cobalt metatitanate (R-3) by r²SCAN+D4 → lattice constant a 5.043 Å, lattice constant c 13.792 Å; vs experiment: a = 5.066, c = 13.918 Å (ilmenite type, 298 K, X-ray diffraction)
skutterudite cobalt triarsenide by r²SCAN+D4 → lattice constant a 8.170 Å; vs experiment: a = 8.206 Å (skutterudite, 298 K)
NaBrO3 (P213) by r²SCAN+D3 → lattice constant a 6.621 Å; vs experiment: a = 6.707 Å (301 K, unirradiated, X-ray symmetric focusing camera)
perovskite KMgF3 (Pm-3m) by r2SCAN → lattice constant a 3.972 Å; vs experiment: a = 4 Å (perovskite)
mercury dichloride (Pnma) by optB88-vdW → lattice constant a 12.680 Å, lattice constant b 6.019 Å, lattice constant c 4.319 Å; vs experiment: a = 12.735, b = 5.963, c = 4.325 Å (diffraction, on the paper's own axes)
Mo2N (I41/amd) by rev-vdW-DF2 → lattice constant a 4.242 Å, lattice constant c 7.980 Å; vs experiment: a = 4.21, c = 8.06 Å (tetragonal)
Sc<sub>5</sub>Pb<sub>3</sub> (P6<sub>3</sub>/mcm) by vdW-DF-cx → lattice constant a 8.456 Å, lattice constant c 6.104 Å; vs experiment: a = 8.467, c = 6.158 Å (diffraction)
cotunnite-type SnCl2 (Pnma) by RPBE (remark: it relaxed far from the starting structure) → lattice constant a 10.609 Å, lattice constant b 4.283 Å, lattice constant c 10.981 Å; vs experiment: a = 7.793, b = 4.43, c = 9.207 Å (diffraction, on the paper's own axes)
Rh<sub>2</sub>VSn (I4/mmm) by r2SCAN → lattice constant a 4.121 Å, lattice constant c 7.176 Å; vs experiment: a = 4.062, c = 7.291 Å (diffraction)
Heusler Ni2TiGa (Fm-3m) by PBE → lattice constant a 5.896 Å; vs experiment: a = 5.88 Å (diffraction)
h-holmium manganite by PBEsol → lattice constant a 6.026 Å, lattice constant c 11.381 Å; vs experiment: a = 6.136, c = 11.42 Å (hexagonal, LuMnO3 type, 298 K, cooled from 1100 °C, X-ray diffraction)
Tl<sub>4</sub>PbTe<sub>3</sub> (I4/mcm) by vdW-DF2 → lattice constant a 9.356 Å, lattice constant c 14.115 Å; vs experiment: a = 8.841, c = 13.056 Å (tetragonal, X-ray diffraction)
SrCd<sub>2</sub>Sb<sub>2</sub> (P-3m1) by B3LYP → lattice constant a 4.826 Å, lattice constant c 8.028 Å; vs experiment: a = 4.709, c = 7.822 Å (diffraction)
beta-RuP4 (P-1) by r2SCAN → lattice constant a 4.738 Å, lattice constant b 7.177 Å, lattice constant c 7.554 Å; vs experiment: a = 4.713 Å (diffraction, on the paper's own axes)
Hg<sub>3</sub>AsS<sub>4</sub>Cl (P6<sub>3</sub>mc) by HSEsol → lattice constant a 7.420 Å, lattice constant c 9.101 Å; vs experiment: a = 7.45, c = 9.022 Å (single crystal, 293 K, single-crystal X-ray diffraction)
orthorhombic YFeO3 (Pnma) by optB86b-vdW → lattice constant a 5.618 Å, lattice constant b 7.547 Å, lattice constant c 5.236 Å; vs experiment: a = 5.601, b = 7.613, c = 5.285 Å (295 K, powder XRD, on the paper's own axes)